Computed values

ScCuCo2S4 (P4/mmm, No. 123) was studied in SevenNet-0 (machine-learned potential) (remark: doubtful: it relaxed to a cell whose proportions differ from the given one's by over 8%), where its lowest optical phonon at the zone centre (negative if imaginary) equals -117.7 cm⁻¹.
Within SevenNet-0+D3(BJ) (machine-learned potential), BaPbZr2O6 (P4/mmm) is found to have a volume of 15 Å³/atom.
Tl3AsS3 (R3m) (at 1.5 GPa) was studied in WC, where its mean electron mass equals 0.25 m_e.
Ti2VCN2 (Imm2, No. 44) was studied in PET-MAD-S 1.6 (machine-learned potential), where its lowest optical phonon at the zone centre (negative if imaginary) equals 176.7 cm⁻¹.
Zr2CuSe4 (Fd-3m, No. 227) (+1% biaxial strain in the (110) plane) was studied in PET-OMAD-S (machine-learned potential), where its volume equals 23 Å³/atom.
MnAgAl2 (P4/mmm, No. 123) (on the lattice of MnNiAl2) was studied in r2SCAN, where its density of states within about 0.2 eV of the Fermi level equals 0.392 states/eV per atom, its mean Fermi velocity equals 4.249 10⁵ m/s, its spin polarisation near the Fermi level equals -57.01 % and its largest spin moment on one atom equals 1.558 μB.
Within PW91, Cd3BiNAs2 (P-6m2, No. 187) (at 6 GPa) is found to have a density of states within about 0.2 eV of the Fermi level of 0.209 states/eV per atom.
Within PET-OMat-S (machine-learned potential), boron subphosphide (R-3m, No. 166) (at 1.5 GPa) is found to have a volume of 9 Å³/atom.
Within PBE, Sn3Ge (C2/m, No. 12) (-0.75% uniaxial strain along [100]) is found to have a density of states within about 0.2 eV of the Fermi level of 0.434 states/eV per atom.
Within PBE, DyFe8Co4 (I4/mmm) is found to have an energy of formation of 0.0 eV/atom.
Within LDA, La2TiVO6 (Fm-3m, No. 225) is found to have a volume of 11 Å³/atom.
InGaSe2 (R3m, No. 160) was studied in r²SCAN+D3(BJ) (remark: doubtful: it includes the strain energy of another functional's geometry), where its energy of formation equals -0.6 eV/atom.
Within HSE06@PBE, a sheet of PbO (+1% biaxial strain in its plane) is found to have an ionization energy of 5.3 eV.
NbMo2 (P-3m1) (+2.4% biaxial strain in the (0001) plane) was studied in rSCAN (remark: doubtful), where its mean Fermi velocity equals 7.493 10⁵ m/s.
SiGe (P-6m2, No. 187) (-1.5% biaxial strain in the (10-10) plane, other dimensions held) was studied in GW (G0W0@PBE), where its computed smallest direct gap equals 1.055 eV.
MnFeSb (P-62m, No. 189) (on the lattice of MnFeAs) was studied in r2SCAN, where its net moment equals 1.5 μB/atom.
Within PBEsol, Ca2AsF (R-3m, No. 166) (at 10 GPa) (remark: doubtful) is found to have a lattice constant c of 10.10 Å and a mean distance to the nearest neighbour of 2.405 Å.
La3AgSiS7 (P63) (-1% biaxial strain in the (0001) plane) was studied in PBE (remark: doubtful), where its hole mass (harmonic mean over directions) equals 1.179 m_e.
FeI3O9 (P63) was studied in optB88-vdW (remark: not the ground state; doubtful), where its computed band gap equals 0.8 eV. Experiment gives it a band gap of 2.1 eV (powder, optical absorption).
Within HSE06@PBE, hafnium silicate (P-6m2, No. 187) (-1.5% biaxial strain in the (0001) plane) is found to have a computed smallest direct gap of 6.308 eV.
Mg2SnTiO6 (Pmm2, No. 25) was studied in PBEsol, where its energy of formation equals -2.3 eV/atom.
InGa2N3 (I-4m2) (+2% uniaxial strain along [001]) was studied in GFN1-xTB (tight binding), where its volume equals 14 Å³/atom.
Within PET-OMat-S (machine-learned potential), TaZrCN (P3m1, No. 156) is found to have a volume of 12 Å³/atom.
Within r²SCAN+SOC, titanium nitride (on the lattice of ZrN) is found to have a computed band gap of 0.0 eV. Measurements on unstrained TiN (rock-salt (B1), Fm-3m) find a band gap of 0 eV (a metal, no gap).